DFT results

Within the learned potential PET-OMATPES, at its own relaxed structure and not DFT's, Th4Ni3Ir [Pmn21] is found to have a volume in a learned potential, at its own relaxed structure of 22.05 Å³ per atom, a formation energy in a learned potential, at its own relaxed structures of -0.570 eV per atom and an energy above rivals in a learned potential, at its own relaxed structures of 15 meV per atom.
Na₅Ni₂Sn₅As₆ [#156] was studied in the learned potential PET-OMATPES, at its own relaxed structure and not DFT's, where its volume in a learned potential, at its own relaxed structure equals 24.02 Å³ per atom, its formation energy in a learned potential, at its own relaxed structures equals -0.364 eV per atom and its energy above rivals in a learned potential, at its own relaxed structures equals 36 meV per atom.
Within the learned potential PET-OMATPES, at its own relaxed structure and not DFT's, NiPtRh₂O₆ [#65] is found to have a volume in a learned potential, at its own relaxed structure of 10.92 Å³ per atom, a formation energy in a learned potential, at its own relaxed structures of -0.839 eV per atom and an energy above rivals in a learned potential, at its own relaxed structures of 81 meV per atom.
Within the learned potential PET-MAD, at its own relaxed structure and not DFT's, HfPtCu [#63] is found to have a volume in a learned potential, at its own relaxed structure of 15.64 Å³ per atom, a formation energy in a learned potential, at its own relaxed structures of -0.719 eV per atom and an energy above rivals in a learned potential, at its own relaxed structures of 104 meV per atom.
PbFe2O5 [R-3m] was studied in the learned potential PET-OMATPES, at its own relaxed structure and not DFT's, where its volume in a learned potential, at its own relaxed structure equals 12.48 Å³ per atom, its formation energy in a learned potential, at its own relaxed structures equals -1.157 eV per atom and its energy above rivals in a learned potential, at its own relaxed structures equals 187 meV per atom.
Within the learned potential PET-MAD, at its own relaxed structure and not DFT's, InSb₂Se₃ [#164] is found to have a volume in a learned potential, at its own relaxed structure of 30.35 Å³ per atom, a formation energy in a learned potential, at its own relaxed structures of -0.375 eV per atom and an energy above rivals in a learned potential, at its own relaxed structures of 32 meV per atom.
Within the learned potential PET-OMATPES, at its own relaxed structure and not DFT's, Lu₁₁Mg₂Ni₆ [#8] is found to have a volume in a learned potential, at its own relaxed structure of 21.87 Å³ per atom, a formation energy in a learned potential, at its own relaxed structures of -0.300 eV per atom and an energy above rivals in a learned potential, at its own relaxed structures of 47 meV per atom.
Cr₃WO₈ [#71] was studied in the learned potential PET-OMATPES, at its own relaxed structure and not DFT's, where its volume in a learned potential, at its own relaxed structure equals 10.15 Å³ per atom, its formation energy in a learned potential, at its own relaxed structures equals -2.349 eV per atom and its energy above rivals in a learned potential, at its own relaxed structures equals 3 meV per atom.
Within the learned potential PET-OMATPES, at its own relaxed structure and not DFT's, Cr₃VO₅N [#1] is found to have a volume in a learned potential, at its own relaxed structure of 9.78 Å³ per atom, a formation energy in a learned potential, at its own relaxed structures of -2.202 eV per atom and an energy above rivals in a learned potential, at its own relaxed structures of 38 meV per atom.
Within the learned potential PET-MAD, at its own relaxed structure and not DFT's, Hf₆Ir₁₆Be₇ [#225] is found to have a volume in a learned potential, at its own relaxed structure of 14.26 Å³ per atom, a formation energy in a learned potential, at its own relaxed structures of -0.694 eV per atom and an energy above rivals in a learned potential, at its own relaxed structures of 157 meV per atom.
Within the learned potential PET-MAD, at its own relaxed structure and not DFT's, Lu₂YTe₂Br₅ [#2] is found to have a volume in a learned potential, at its own relaxed structure of 38.52 Å³ per atom, a formation energy in a learned potential, at its own relaxed structures of -1.914 eV per atom and an energy above rivals in a learned potential, at its own relaxed structures of 35 meV per atom.
Within the learned potential PET-MAD, at its own relaxed structure and not DFT's, Pt₃Be₄Te₂ [#166] is found to have a volume in a learned potential, at its own relaxed structure of 16.34 Å³ per atom, a formation energy in a learned potential, at its own relaxed structures of -0.366 eV per atom and an energy above rivals in a learned potential, at its own relaxed structures of 286 meV per atom.
Ag2W3O10 [Fmm2] was studied in the learned potential PET-MAD, at its own relaxed structure and not DFT's, where its volume in a learned potential, at its own relaxed structure equals 12.36 Å³ per atom, its formation energy in a learned potential, at its own relaxed structures equals -1.801 eV per atom and its energy above rivals in a learned potential, at its own relaxed structures equals 97 meV per atom.
Within the learned potential PET-OMATPES, at its own relaxed structure and not DFT's, CoRhGe [#62] is found to have a volume in a learned potential, at its own relaxed structure of 12.91 Å³ per atom, a formation energy in a learned potential, at its own relaxed structures of -0.274 eV per atom and an energy above rivals in a learned potential, at its own relaxed structures of 102 meV per atom.
Within the learned potential PET-MAD, at its own relaxed structure and not DFT's, Li₂CuTaSe₄ [#23] is found to have a volume in a learned potential, at its own relaxed structure of 24.72 Å³ per atom, a formation energy in a learned potential, at its own relaxed structures of -0.952 eV per atom and an energy above rivals in a learned potential, at its own relaxed structures of 33 meV per atom.
Within the learned potential PET-MAD, at its own relaxed structure and not DFT's, Li₂Ga₂Sn₅ [#20] is found to have a volume in a learned potential, at its own relaxed structure of 27.45 Å³ per atom, a formation energy in a learned potential, at its own relaxed structures of -0.113 eV per atom and an energy above rivals in a learned potential, at its own relaxed structures of 86 meV per atom.
ScRhF₈ [#66] was studied in the learned potential PET-MAD, at its own relaxed structure and not DFT's, where its volume in a learned potential, at its own relaxed structure equals 13.09 Å³ per atom, its formation energy in a learned potential, at its own relaxed structures equals -2.524 eV per atom and its energy above rivals in a learned potential, at its own relaxed structures equals 57 meV per atom.
Within the learned potential PET-MAD, at its own relaxed structure and not DFT's, PdCuAuZn [P4/nmm] is found to have a volume in a learned potential, at its own relaxed structure of 14.32 Å³ per atom, a formation energy in a learned potential, at its own relaxed structures of -0.297 eV per atom and an energy above rivals in a learned potential, at its own relaxed structures of 28 meV per atom.
Within the learned potential PET-OMATPES, at its own relaxed structure and not DFT's, Sc2NiGa [Fm-3m] is found to have a volume in a learned potential, at its own relaxed structure of 17.27 Å³ per atom, a formation energy in a learned potential, at its own relaxed structures of -0.556 eV per atom and an energy above rivals in a learned potential, at its own relaxed structures of 42 meV per atom.
Ti2MnN [Cmcm] was studied in the learned potential PET-OMATPES, at its own relaxed structure and not DFT's, where its volume in a learned potential, at its own relaxed structure equals 13.07 Å³ per atom, its formation energy in a learned potential, at its own relaxed structures equals -1.052 eV per atom and its energy above rivals in a learned potential, at its own relaxed structures equals 55 meV per atom.
KPdCrF₆ [#216] was studied in the learned potential PET-OMATPES, at its own relaxed structure and not DFT's, where its volume in a learned potential, at its own relaxed structure equals 14.95 Å³ per atom, its formation energy in a learned potential, at its own relaxed structures equals -2.553 eV per atom and its energy above rivals in a learned potential, at its own relaxed structures equals 34 meV per atom.
Ba₄BiCrO₄ [#15] was studied in the learned potential PET-OMATPES, at its own relaxed structure and not DFT's, where its volume in a learned potential, at its own relaxed structure equals 25.64 Å³ per atom, its formation energy in a learned potential, at its own relaxed structures equals -2.254 eV per atom and its energy above rivals in a learned potential, at its own relaxed structures equals 137 meV per atom.
Within the learned potential PET-OMat, at its own relaxed structure and not DFT's, NdPd₂Ag₅ [#139] is found to have a volume in a learned potential, at its own relaxed structure of 18.62 Å³ per atom, a formation energy in a learned potential, at its own relaxed structures of -0.306 eV per atom and an energy above rivals in a learned potential, at its own relaxed structures of 6 meV per atom.
Eu₂SiO₄ [#139] was studied in the learned potential PET-OMATPES, at its own relaxed structure and not DFT's, where its volume in a learned potential, at its own relaxed structure equals 11.82 Å³ per atom, its formation energy in a learned potential, at its own relaxed structures equals -3.044 eV per atom and its energy above rivals in a learned potential, at its own relaxed structures equals 131 meV per atom. When Eu2SiO4 (Pnma) is measured, the volume is 14.10 Å³/atom (diffraction).